| crystal | symmetry | system | functional | calculated bandgap [eV] | lab value |
|---|---|---|---|---|---|
| MgMnSe₂ | P-4m2, no. 115 | at 6 gigapascals | TPSSh | 1.64 | - |
| VZnHgGa | Amm2, no. 38 | - | HSE | 0.00 | - |
| δ-Al₃Ni₂ | P-3m1, no. 164 | applied [1-100]–[0001] shear of +2.25% | WC | 0.00 | - |
| In₃Ga₃N₂As₄ | P3m1, no. 156 | - | DFT-LDA | 0.00 | - |
| LaPd₂Sb | Fm-3m, no. 225 | - | mBEEF | 0.00 | - |
| MgZnSn₂P₄O₁₆ | C2/m, no. 12 | - | r²SCAN | 3.60 | - |
| VRu₇ | Fm-3m, no. 225 | at the lattice parameters of VNi₇ | HISS | 0.00 | - |
| CTe₂ | Cmce, no. 64 | at 2 gigapascals | rVV10 | 0.00 | - |
| AuAgGa2 | Cmcm | - | GGA-PBEsol | 0.00 | - |
| Pb₃CdS₄ | R-3m, no. 166 | - | GW (G0W0 from r2SCAN) | 1.02 | - |
| Na₃TaO₄ | I-42m, no. 121 | - | SCAN0 | 6.31 | - |
| W₃SSe₅ | Cm, no. 8 | - | r2SCAN+D3(BJ) | 1.14 | - |
| Hg₃SnSe₂Te₂ | P4/mmm, no. 123 | at the lattice parameters of Pb₃SnSe₂Te₂ | HSE | 0.00 | - |
| Al2PAs | P-4m2 | - | HSE | 2.07 | - |
| La3Al15Ge5O37 | Cc | - | DFT-LDA | 2.17 | - |
| Nb₂V₂Si₄As₃P | I4mm, no. 107 | - | r²SCAN | 0.00 | - |
| Y₂Sn₃Si₂ | C2/m, no. 12 | - | r2SCAN+rVV10 | 0.00 | - |
| Ti2Nb2IrCu | P4/mmm | - | HSE | 0.00 | - |
| Co₂Pd₂Ni₃ | Cm, no. 8 | applied [010]–[100] shear of +3% | HSE | 0.00 | - |
| NbNiSi₃ | Cmmm, no. 65 | [001] axis strained uniaxially by -0.8% | GGA-PBEsol | 0.00 | - |
| MgPd₂O₃ | C2/m, no. 12 | - | PBEsol+DMFT | 0.00 | - |
| Na₂GeMoN₄ | I-4, no. 82 | - | mBJ+SOC | 2.45 | - |
| Ba₂CoZnN₂ | Pmmm, no. 47 | - | HSE | 0.00 | - |
| Hf2Pd2SiGe3 | Amm2 | - | mBEEF | 0.00 | - |
| orthorhombic tridymite (SiO2) | C2221 | +2.4% biaxial strain in the (010) plane | HSE | 7.29 | SiO2 (P3221): optical gap 8.5 eV (the onset of absorption, not the exciton's peak, at 80 K, by optical absorption, on a single crystal) |
| VPtTe₄ | P2/m, no. 10 | - | HSE06+D3(BJ) | 0.00 | - |
| BNH2 | P43212 | at 0.5 GPa | HISS | 6.82 | - |
| HfO₂ | Fm-3m, no. 225 | at the lattice parameters of NpO₂ | HSE | 4.78 | unstrained HfO2 (phase not stated): band gap 5.65 eV (300 K) |
| Sc₄As₂PSe | P4/mmm, no. 123 | - | HISS | 0.00 | - |
| Ti2TaNbCo12 | P4/mmm | +0.8% uniaxial strain along [100] | r²SCAN | 0.00 | - |
| Al₇PSb₆ | I-4m2, no. 119 | - | DSH | 1.53 | - |
| RhIn₃ | Cmcm, no. 63 | - | HSE | 0.00 | - |